Computed values

We ran vdW-DF3-opt2 on BaMn2P2 [I4/mmm] and found that its B$_0$ is 93 GPa.

When Ta3N5 (Cmcm) is measured, the volume is 12.73 Å³/atom (diffraction). We ran vdW-DF2 on anosovite-type Ta$_3$N$_5$ and found that its mean atomic volume is 14 Å³/atom.

As measured, YAl3(BO3)4 (R32) has a = 9.287, c = 7.243 Å (X-ray powder diffraction). When YAB (YAl$_3$(BO$_3$)$_4$) [R32] is calculated with PBE0, the lattice constant a is 9.270 Å and the lattice parameter c is 7.235 Å.

We ran LDA on CoPt$_3$ [Pm$\bar{3}$m] and found that its B$_0$ is 289 GPa.